1. Na8Tl7Ni8GeF48 (C2): HSE06 hybrid DFT (remark: the magnetic order is undecided) site magnetic moment (max.) 1.76 μ_B, magnetisation μ0M 0.06 T, ferromagnetic stabilization energy relative to the lowest competing magnetic order 0.0 meV per magnetic atom
2. cubic PbMn7O12: r2SCAN meta-GGA site magnetic moment (max.) 3.36 μ_B, magnetisation μ0M 1.54 T, absolute value of the spin polarization at EF 100 % [measured: PbMn7O12 (R-3): ordered moment = 3.64 μB (for Mn, the largest of three sites' main Fourier components, at 1.5 K, by neutron diffraction, on a powder)]